PBEsol run on Au3Pd in I4/mmm, on the lattice of Au3Cu finished: theoretical E_gap = 0.00 eV
SevenNet-l3i5 (machine-learned potential) run on Cd6S2SeTe3 in P3m1, +2% uniaxial strain along [0001], other dimensions held finished: E_strain = 2.662 meV atom⁻¹, applied uniaxial stress (σ > 0 for tension) = 1.336 GPa
PBEsol run on MgZn3STe3 in R3m finished: Debye temperature derived from elastic moduli = 220.9 K
PET-OMat-S (machine-learned potential) run on NaIn4I5 in R-3m finished: incompressibility = 14 GPa
r2SCAN run on Ca2TeF2 in P-3m1, -1.5% biaxial strain in the (11-20) plane, other dimensions held (remark: doubtful) finished: directionally averaged hole effective mass (harmonic mean) = 0.621 mₑ
HSE06 run on C3H9Br2IS in C2/c, at 2 GPa (remark: doubtful: two programs disagree under PBEsol) finished: length of lattice vector b = 9.442 Å; vs lab value: C3H9Br2IS (C2/c): a = 15.057, b = 9.757, c = 14.982 Å (single crystal, 293 K, single-crystal X-ray diffraction, on the paper's own axes)
HSE06 run on CdO in Fm-3m, +1% biaxial strain in the (110) plane finished: theoretical E_gap = 0.84 eV; vs lab value: unstrained CdO (Fm-3m): optical gap 2.3 eV (direct)
PBEsol run on Zr4ZnC2Bi in P-6m2, -2% biaxial strain in the (10-10) plane finished: density of electronic states g(E) within roughly 0.2 eV on either side of the Fermi level = 0.568 states/eV per atom, E_strain = 9.816 meV atom⁻¹, average in-plane stress (σ_xx + σ_yy)/2 (tensile > 0) = -4.538 GPa
PBEsol run on Pd9Ni2Au in P4/mmm finished: net magnetization = 0.28 μ_B/atom
r2SCAN run on Ba8Cu3Pd3Zn2 in P1 finished: volume = 32.9 A^3/atom
r2SCAN run on Cr2Fe5Pd3 in P2/m finished: net magnetization = 2.09 μ_B/atom
PBEsol run on In7NP3As3 in R3m finished: E_f = -0.08 eV per atom
AM05 run on CaHfPb2O6 in F-43m finished: volume = 14.4 A^3/atom
r2SCAN run on Ni2AuIn in F-43m finished: E_f = 0.03 eV per atom
PET-OMAD-S (machine-learned potential) run on Tl3Bi3Te5Se in Cm finished: volume = 33.2 A^3/atom
SCAN run on LiAl2TaO6 in R-3 finished: conduction-band effective mass = 1.67 mₑ
MACE-MPA-0 (machine-learned potential) run on Li6PO5I in F-43m, +1% biaxial strain in the (001) plane finished: E_strain = 0.870 meV atom⁻¹, average in-plane stress (σ_xx + σ_yy)/2 (tensile > 0) = 1.142 GPa
PET-OMat-S (machine-learned potential) run on SbS in P63/mmc finished: modulus of rigidity (Hill average) = 21.63 GPa, polycrystalline Young's modulus (Hill) = 58.50 GPa, C11 = 79.75 GPa, C12 = 54.39 GPa, C13 = 41.78 GPa, C33 = 185.6 GPa
HSE06 run on MnAu3Mg in P21/m finished: net magnetization = 0.91 μ_B/atom
r2SCAN run on CuIn2Bi in R3m finished: volume = 24.7 A^3/atom
PBEsol run on Mg2Cu3SbO6 in R-3c finished: volume = 11.9 A^3/atom
evGW0@r2SCAN run on tetragonal AgGaS2 finished: theoretical E_gap = 2.40 eV; vs lab value: band gap 2.62 eV (298 K)
r2SCAN+D3(BJ) run on Pd3TaTeSe7 in Pm, -2.4% uniaxial strain along [001] (remark: doubtful) finished: distance from Pd to its farthest first-shell neighbor = 3.193 Å
LDA run on PtNi2CuRu4 in P4mm (remark: doubtful: it includes the strain energy of another functional's geometry) finished: E_f = 0.22 eV per atom